Simulation summary

Ga2InScN4 (Cm); r2SCAN meta-GGA; density: 6.769 g/cm³; nearest-neighbor distance averaged over all atoms: 2.123 angstrom; cell length a: 10.33 angstrom; lattice parameter b: 3.129 angstrom; length of lattice vector c: 5.472 angstrom; interaxial angle β in the conventional cell: 99.78 deg
HfSc2N3 (Immm); r2SCAN meta-GGA; density: 7.533 g/cm³; nearest-neighbor distance averaged over all atoms: 2.238 angstrom; cell length a: 3.187 angstrom; lattice parameter b: 4.491 angstrom; length of lattice vector c: 9.563 angstrom; mean distance between the hafnium site and the 6 closest atoms: 2.235 angstrom
GaRhHf4 (P4/mmm); r2SCAN meta-GGA; density: 12.82 g/cm³; nearest-neighbor distance averaged over all atoms: 2.862 angstrom; cell length a: 3.271 angstrom; length of lattice vector c: 10.74 angstrom; mean distance between the gallium site and the 12 closest atoms: 3.017 angstrom
YLiSe2 (R3m); r2SCAN meta-GGA; density: 4.344 g/cm³; nearest-neighbor distance averaged over all atoms: 2.822 angstrom; cell length a: 4.031 angstrom; length of lattice vector c: 20.68 angstrom; mean distance between the lithium site and the 6 closest atoms: 2.944 angstrom
InZnAgS3 (Cm); r2SCAN meta-GGA; density: 4.663 g/cm³; nearest-neighbor distance averaged over all atoms: 2.382 angstrom; cell length a: 13.31 angstrom; lattice parameter b: 3.961 angstrom; length of lattice vector c: 5.753 angstrom; interaxial angle β in the conventional cell: 115.6 deg
BiAgSe (Pnma); r2SCAN meta-GGA; density: 7.087 g/cm³; nearest-neighbor distance averaged over all atoms: 2.642 angstrom; cell length a: 12.72 angstrom; lattice parameter b: 4.513 angstrom; length of lattice vector c: 6.462 angstrom; mean distance between the bismuth site and the 4 closest atoms: 2.962 angstrom
SiSSe (I2_12_12_1); r2SCAN meta-GGA; density: 3.153 g/cm³; nearest-neighbor distance averaged over all atoms: 2.192 angstrom; cell length a: 5.622 angstrom; lattice parameter b: 5.828 angstrom; length of lattice vector c: 8.946 angstrom; mean distance between the silicon site and the 4 closest atoms: 2.214 angstrom [experiment: SiSSe (phase not stated): density 2.63 g/cm³ (orthorhombic, shock-synthesised)]
Li2KAs (Pmmn); HSE06 hybrid DFT; density: 2.281 g/cm³; nearest-neighbor distance averaged over all atoms: 2.791 angstrom; cell length a: 4.436 angstrom; lattice parameter b: 6.682 angstrom; length of lattice vector c: 6.284 angstrom; avg. distance from As to its 6 NNs: 2.600 angstrom [experiment: a = 4.458, b = 6.715, c = 6.27 Å (on the paper's own axes)]
HfAg2MgTe4 (I-42m); r2SCAN meta-GGA; density: 5.758 g/cm³; nearest-neighbor distance averaged over all atoms: 2.766 angstrom; cell length a: 6.460 angstrom; length of lattice vector c: 12.84 angstrom; avg. distance from Ag to its 4 NNs: 2.805 angstrom
In2Pd (I4/mcm); r2SCAN meta-GGA; density: 9.062 g/cm³; nearest-neighbor distance averaged over all atoms: 2.831 angstrom; cell length a: 6.565 angstrom; length of lattice vector c: 5.715 angstrom; mean distance between the palladium site and the 10 closest atoms: 2.836 angstrom
CdZr4SiC2 (P-6m2); DFT (PBEsol); density: 6.538 g/cm³; nearest-neighbor distance averaged over all atoms: 2.458 angstrom; cell length a: 3.294 angstrom; length of lattice vector c: 14.31 angstrom; mean distance between the cadmium site and the 12 closest atoms: 3.228 angstrom
Ni5In (C2/m); DFT (PBEsol); density: 9.600 g/cm³; nearest-neighbor distance averaged over all atoms: 2.488 angstrom; cell length a: 4.412 angstrom; lattice parameter b: 7.732 angstrom; length of lattice vector c: 4.374 angstrom; interaxial angle β in the conventional cell: 108.8 deg
FeFrF6 (R-3); HSE06 hybrid DFT; density: 4.242 g/cm³; nearest-neighbor distance averaged over all atoms: 1.934 angstrom; cell length a: 8.070 angstrom; length of lattice vector c: 8.182 angstrom; mean distance between the iron site and the 6 closest atoms: 1.743 angstrom
W3PN2 (R32); r2SCAN meta-GGA; density: 14.16 g/cm³; nearest-neighbor distance averaged over all atoms: 2.186 angstrom; cell length a: 5.248 angstrom; length of lattice vector c: 9.004 angstrom; avg. distance from N to its 6 NNs: 2.283 angstrom; avg. distance from P to its 6 NNs: 2.354 angstrom
Al5GaSb6 (P-4m2); r2SCAN meta-GGA; density: 4.395 g/cm³; nearest-neighbor distance averaged over all atoms: 2.673 angstrom; cell length a: 4.370 angstrom; length of lattice vector c: 18.50 angstrom; mean distance between the antimony site and the 4 closest atoms: 2.674 angstrom
Be4MgS2Se3 (Imm2); r2SCAN meta-GGA; density: 3.411 g/cm³; nearest-neighbor distance averaged over all atoms: 2.223 angstrom; cell length a: 3.644 angstrom; lattice parameter b: 3.646 angstrom; length of lattice vector c: 26.48 angstrom; mean distance between the magnesium site and the 4 closest atoms: 2.508 angstrom
WPt5Al4 (P4/mmm); r2SCAN meta-GGA; density: 14.49 g/cm³; nearest-neighbor distance averaged over all atoms: 2.683 angstrom; cell length a: 2.806 angstrom; length of lattice vector c: 18.44 angstrom; mean distance between the platinum site and the 8 closest atoms: 2.705 angstrom
TaScSr2O6 (P4/mmm); HSE06 hybrid DFT; density: 6.226 g/cm³; nearest-neighbor distance averaged over all atoms: 2.153 angstrom; cell length a: 5.731 angstrom; length of lattice vector c: 4.037 angstrom; mean distance between the strontium site and the 12 closest atoms: 2.863 angstrom
NbTaAl (Imma); r2SCAN meta-GGA; density: 9.470 g/cm³; nearest-neighbor distance averaged over all atoms: 2.774 angstrom; cell length a: 5.211 angstrom; lattice parameter b: 5.297 angstrom; length of lattice vector c: 7.644 angstrom; mean distance between the tantalum site and the 6 closest atoms: 2.660 angstrom
TiHgCu2Se2Te2 (Fmm2); r2SCAN meta-GGA; density: 6.287 g/cm³; nearest-neighbor distance averaged over all atoms: 2.503 angstrom; cell length a: 8.409 angstrom; lattice parameter b: 8.449 angstrom; length of lattice vector c: 11.73 angstrom; mean distance between the titanium site and the 4 closest atoms: 2.529 angstrom
CuGaTe2 (P-4m2); HSE06 hybrid DFT; density: 5.842 g/cm³; nearest-neighbor distance averaged over all atoms: 2.600 angstrom; cell length a: 4.260 angstrom; length of lattice vector c: 6.084 angstrom; mean distance between the tellurium site and the 4 closest atoms: 2.618 angstrom [experiment: CuGaTe2 (chalcopyrite, I-42d): density 5.99 g/cm³]
Zn4Ca4S5Se3 (P3m1); r2SCAN meta-GGA; density: 3.260 g/cm³; nearest-neighbor distance averaged over all atoms: 2.496 angstrom; cell length a: 4.135 angstrom; length of lattice vector c: 28.17 angstrom; mean distance between the calcium site and the 4 closest atoms: 2.708 angstrom
In5AlAs6 (P-31m); r2SCAN meta-GGA; density: 6.472 g/cm³; nearest-neighbor distance averaged over all atoms: 2.768 angstrom; cell length a: 6.828 angstrom; length of lattice vector c: 6.677 angstrom; avg. distance from Al to its 6 NNs: 2.713 angstrom; avg. distance from In to its 6 NNs: 2.846 angstrom
InTiHf3 (Imm2); r2SCAN meta-GGA; density: 10.98 g/cm³; nearest-neighbor distance averaged over all atoms: 2.996 angstrom; avg. distance from Ti to its 12 NNs: 3.077 angstrom; avg. distance from Hf to its 12 NNs: 3.110 angstrom
WSi (P213); r2SCAN meta-GGA; density: 12.26 g/cm³; nearest-neighbor distance averaged over all atoms: 2.433 angstrom; cell length a: 4.861 angstrom; mean distance between the tungsten site and the 13 closest atoms: 2.781 angstrom
ZnCdHg2O4 (I-42m); DFT (PBEsol); density: 8.611 g/cm³; nearest-neighbor distance averaged over all atoms: 2.063 angstrom; cell length a: 4.935 angstrom; length of lattice vector c: 10.18 angstrom; mean distance between the mercury site and the 4 closest atoms: 2.257 angstrom
strontium dichloride (Pnma); HSE06 hybrid DFT; density: 2.866 g/cm³; nearest-neighbor distance averaged over all atoms: 2.940 angstrom; cell length a: 10.74 angstrom; lattice parameter b: 4.625 angstrom; length of lattice vector c: 7.400 angstrom; avg. distance from Cl to its 3 NNs: 2.965 angstrom [experiment: SrCl2 (Fm-3m): density 3.05 g/cm³ (288 to 298 K)]
Hg2Cd4SeTe5 (P3m1); r2SCAN meta-GGA; density: 6.336 g/cm³; nearest-neighbor distance averaged over all atoms: 2.797 angstrom; cell length a: 4.596 angstrom; length of lattice vector c: 22.46 angstrom; mean distance between the mercury site and the 4 closest atoms: 2.813 angstrom
Rb2LiBi (Cmcm); r2SCAN meta-GGA; density: 3.864 g/cm³; nearest-neighbor distance averaged over all atoms: 3.262 angstrom; cell length a: 11.24 angstrom; lattice parameter b: 8.938 angstrom; length of lattice vector c: 6.621 angstrom; mean distance between the lithium site and the 2 closest atoms: 2.754 angstrom
La4C4S3O (Cm); r2SCAN meta-GGA; density: 4.544 g/cm³; nearest-neighbor distance averaged over all atoms: 2.166 angstrom; cell length a: 17.43 angstrom; lattice parameter b: 4.201 angstrom; length of lattice vector c: 7.881 angstrom; interaxial angle β in the conventional cell: 114.9 deg
CoMnYGe2 (F222); r2SCAN meta-GGA; density: 6.841 g/cm³; nearest-neighbor distance averaged over all atoms: 2.575 angstrom; avg. distance from Co to its 4 NNs: 2.451 angstrom
SnZnTi6 (Pm-3); r2SCAN meta-GGA; density: 5.770 g/cm³; nearest-neighbor distance averaged over all atoms: 2.598 angstrom; cell length a: 5.138 angstrom; mean distance between the tin site and the 12 closest atoms: 2.886 angstrom